Simulation summary

HSE06 hybrid DFT predicts that perfluoromethane (CF4) (space group C2/c) has a calculated direct band gap of 12.23 eV.
HSE06 hybrid DFT predicts that RbLiCl2 (space group Cmcm) has a calculated direct band gap of 6.61 eV.
HSE06 hybrid DFT predicts that ordered inverse spinel dimagnesium titanate has a calculated direct band gap of 5.23 eV.
HSE06 hybrid DFT gives Ba2YNbO6 (space group Fm-3m) a calculated direct band gap of 4.50 eV. Experimentally, it has a band gap of 3.8 eV (powder, diffuse reflectance).
HSE06 hybrid DFT predicts that CuScSeS (space group P3m1) has a calculated direct band gap of 2.33 eV.
HSE06 hybrid DFT predicts that KZrS2F (space group P2_1/m) has a calculated direct band gap of 2.58 eV.
HSE06 hybrid DFT predicts that TlO(OH) (space group Pmn21) has a calculated direct band gap of 1.17 eV.
HSE06 hybrid DFT predicts that AgAl(SO4)2 (space group C2/m) has a calculated direct band gap of 5.79 eV.
HSE06 hybrid DFT predicts that BaSrSiS4 (space group P2_1/m) has a calculated direct band gap of 4.03 eV.
HSE06 hybrid DFT gives NaInSi2O6 (space group C2/c) a calculated direct band gap of 5.81 eV.
HSE06 hybrid DFT predicts that Cu5O2(AsO4)2 (space group P-1) has a calculated direct band gap of 3.28 eV.
HSE06 hybrid DFT gives AuSc3O6 (space group P-1) a calculated direct band gap of 3.62 eV.
HSE06 hybrid DFT predicts that inverse perovskite Sr3GeO (space group Pnma) has a calculated direct band gap of 0.73 eV.
HSE06 hybrid DFT predicts that AgCd2AlTe4 (space group I-42m) has a calculated direct band gap of 1.83 eV and a calculated band gap with SOC of 1.58 eV.
HSE06 hybrid DFT gives hexagonal InGaO3 a calculated direct band gap of 3.51 eV. In experiments on InGaO3 (β-Ga2O3 type, C2/m), the band gap is 3.3 eV (approximate).
HSE06 hybrid DFT gives tetradymite-type Sb2Te2Se a calculated direct band gap of 0.35 eV. Measurements on it find a band gap of 0.34 eV (296 K, optical transmission).
HSE06 hybrid DFT gives Ca4As2S (space group I-42d) a calculated direct band gap of 2.37 eV.
HSE06 hybrid DFT gives LaAs5O9 (space group Cm) a calculated direct band gap of 2.82 eV.
HSE06 hybrid DFT predicts that BaAlSi5O2N7 (space group P1) has a calculated direct band gap of 5.73 eV.
HSE06 hybrid DFT gives RbLiS (space group P4/nmm) a calculated direct band gap of 4.03 eV.
HSE06 hybrid DFT gives Cs2CoPd2Se4 (space group Fmmm) a calculated direct band gap of 1.99 eV, a ρ of 5.27 g/cm³ and an energy relative to competing phases of 69 meV atom⁻¹.
HSE06 hybrid DFT predicts that CdGaAlTe4 (space group I-4) has a calculated direct band gap of 2.07 eV.
r2SCANh gives ZnSnO2 (space group C2/m) a calculated direct band gap of 2.86 eV, a ρ of 5.90 g/cm³ and an energy relative to competing phases of 144 meV atom⁻¹.
HSE06 hybrid DFT gives Ba3Al3N5 (space group P-1) a calculated direct band gap of 2.94 eV and a calculated band gap with SOC of 2.80 eV.
r2SCAN meta-GGA gives zincblende aluminium nitride a calculated direct band gap of 4.84 eV. Measurements on AlN (F-43m) find a smallest direct gap of 5.93 eV (film, spectroscopic ellipsometry).
HSE06 hybrid DFT gives Ag4TeSe2 (space group P1) a calculated direct band gap of 1.03 eV.
HSE06 hybrid DFT gives CdZnMnTe3 (space group Imm2) a calculated direct band gap of 2.18 eV, a calculated band gap with SOC of 1.97 eV, a ρ of 5.29 g/cm³ and an energy relative to competing phases of 9 meV atom⁻¹.
HSE06 hybrid DFT gives Mn2AlCr3Se8 (space group R-3m) a calculated direct band gap of 1.93 eV.
HSE06 hybrid DFT predicts that zircon scandium orthovanadate has a calculated direct band gap of 4.16 eV. Experimentally, ScVO4 (I41/amd) has an optical gap of 3.49 eV (77 K, lowest band of the luminescence excitation spectrum).
HSE06 hybrid DFT gives Ge2SeS (space group R3m) a calculated direct band gap of 0.67 eV and a calculated band gap with SOC of 0.67 eV. Experimentally, Ge2SeS (alloy, Pnma) has a smallest direct gap of 1.38 eV (polarised absorption and photoreflectance) and a band gap of 1.38 eV (polarised absorption and photoreflectance).
HSE06 hybrid DFT predicts that Na2SiP2 (space group Ibam) has a calculated direct band gap of 2.03 eV.
HSE06 hybrid DFT predicts that strontium trisulfide (SrS3) (space group Aea2) has a calculated direct band gap of 2.07 eV.